Computed values

TM predicts that the yttrium cobalt phosphide YCoP₂ (space group I4̄m2) has a mean atomic volume of 16.1 Å3/atom. M05-2X gives MgHg7SSe7 (space group P3m1) a computed direct gap E_g,dir of 2.521 eV. DFT-PBEsol gives Ca3Al4Ga2 (space group P-62m) a lowest Γ-point phonon frequency excluding acoustic modes (imaginary reported as negative) of 120.2 cm⁻¹, a ρ_ph(300 K) in the ab plane of 35.80 uOhm cm, a ρ_c (phonon-limited, 300 K) of 26.28 uOhm cm, an electron-phonon coupling constant λ of 0.290 and a mean free path of electrons at 300 K of 8.472 nm. DFT-PBEsol predicts that In₄Al₂As₃Sb₃ (space group P3m1) (remark: without LO-TO splitting) has a highest-frequency Γ mode without LO–TO splitting of 350 cm⁻¹. PET-OMat-S (machine-learned potential) gives ordered Al₀.₂₅In₀.₇₅Te (space group I422) a maximum zone-centre phonon frequency ω_max of the modelled cell of 177.4 cm⁻¹. DFT (LDA) predicts that 1T-VTe₂ (-3% (0001) biaxial strain) (remark: doubtful; without LO-TO splitting) has a highest-frequency Γ mode without LO–TO splitting of 322 cm⁻¹. HSE12s gives MoRh intermetallic (space group P4/mmm) a lowest Γ-point phonon frequency excluding acoustic modes (imaginary reported as negative) of 148.8 cm⁻¹. DFT-HSE06 predicts that Ge5Si3 (space group R3m) (-1.2% uniaxial strain along [11-20]) has an a-axis length of 3.945 Å, a cell length c of 38.75 Å, a mass density of 4.300 g cm⁻³, a nearest-neighbor distance averaged over all atoms of 2.400 Å, a shortest Si–X distance (X in the first shell) of 2.398 Å and a longest Si–neighbour distance in the first coordination sphere of 2.412 Å. GFN1-xTB (tight binding) gives NiSi2 (space group Fm-3m) (-2.25% biaxial strain in the (110) plane, other dimensions held) (remark: without LO-TO splitting) a highest-frequency Γ mode without LO–TO splitting of 241 cm⁻¹. SevenNet-0 (machine-learned potential) predicts that the scandium tungsten nitride ScWN₃ (space group R3c) has a ΔE_f of -1.00 eV atom⁻¹. r²SCAN+D3(BJ)-ATM gives ordered Cs₀.₅Rb₀.₅K₂TeH (space group I4/mmm) a mean atomic volume of 32.6 Å3/atom. PET-OMat-S (machine-learned potential) predicts that Sc3Pd (space group Immm) has a mean atomic volume of 21.2 Å3/atom. When CaIn2O4 (orthorhombic, Pnma) is measured, the band gap is 3.88 eV (powder, diffuse reflectance). DFT-HSE06 predicts that the calcium indium oxide CaIn₂O₄ (space group Fd3̄m) has a computed band gap E_g of 3.56 eV. PBEsol+U gives BaSrCrTaO₆ (space group F4̄3m) (remark: not the ground state; doubtful: it includes the strain energy of another functional's geometry) a ΔH_mix relative to Sr₂CrTaO₆ (I4/m) and Ba₂CrTaO₆ (I4/m) of 7.993 meV/atom. PET-OMat-S (machine-learned potential) gives LaAuGa₆ intermetallic (space group P4/mmm) (-1% (100) biaxial strain) a mean atomic volume of 20.3 Å3/atom. SCAN predicts that BaCa2Sb2 (space group P-3m1) (remark: doubtful: it includes the strain energy of another functional's geometry) has a ΔE_f of -1.19 eV atom⁻¹. DFT-PBEsol gives the nickel germanide Ni₅Ge (space group P2/m) a density of states within about 0.4 eV of the Fermi energy of 1.234 states/eV per atom, a spin polarization ratio near the Fermi energy of -17.36 %, a maximum zone-centre phonon frequency ω_max of the modelled cell of 309.9 cm⁻¹ and a max. atomic spin moment m_s of 0.198 μ_B. DFT-r2SCAN gives Zr₂Al intermetallic (space group I4/mcm) a density of states within about 0.2 eV of the Fermi energy of 1.030 states/eV per atom, an orientationally averaged unscreened plasma frequency of 3.815 eV, an ω_p (basal plane) of 3.457 eV, an unscreened plasma frequency along c of 4.446 eV, a ρ × λ (directional average) of 12.70 10⁻¹⁶ Ω m² and a product of resistivity and electron mean free path in the ab plane of 15.10 10⁻¹⁶ Ω m². SCAN predicts that the titanium vanadium silicide TiV₂Si₂ (space group P4/mbm) has a density of states within about 0.2 eV of the Fermi energy of 0.334 states/eV per atom. HSE03+SOC gives Cd2GeSiP4 (space group I-4) a computed band gap E_g of 1.91 eV. Experimentally, BaSi2 (orthorhombic, Pnma) has a highest zone-centre phonon of 486 cm⁻¹ (film, Raman microscopy). DFT (LDA) predicts that BaSi2 (space group P4332) (+1% biaxial strain in the (111) plane) (remark: without LO-TO splitting) has a highest-frequency Γ mode without LO–TO splitting of 371 cm⁻¹. Experimentally, unstrained MgSiO3 (phase not stated) has a static permittivity of 6 (ceramic, at 1 MHz). r²SCAN+D4 gives MgSiO₃ post-perovskite (space group Cmcm) (+2% strain along the [010] axis, no transverse cell relaxation) a static relative permittivity of 14.9. LAK predicts that LiTlInNbTe4 (space group I222) has a computed direct gap E_g,dir of 1.381 eV. In the lab, unstrained Bi2O3 (α, monoclinic, P21/c) shows a band gap of 2.85 eV. evGW0@PBEsol predicts that α-Bi2O3 (space group P21/c) (+0.8% biaxial strain in the (001) plane) has a computed band gap E_g of 3.23 eV.